{"formula": "Heusler Ru2MnGa", "sg": "Fm-3m", "xc": "MS2", "remark": "in its own antiferromagnetic order", "net magnetic moment μ [μB per atom]": 0.0}
{"formula": "shandite Co3Sn2S2", "xc": "revPBE", "net magnetic moment μ [μB per atom]": 0.1, "measured": "saturation moment per atom = 0.12 μB (shandite, single crystal, 5 K, VSM hysteresis loop with fit)"}
{"formula": "Ti5Si3", "sg": "P63/mcm", "xc": "MS2", "net magnetic moment μ [μB per atom]": 0.0}
{"formula": "Mo2N", "sg": "I41/amd", "xc": "r2SCAN+rVV10", "net magnetic moment μ [μB per atom]": 0.0}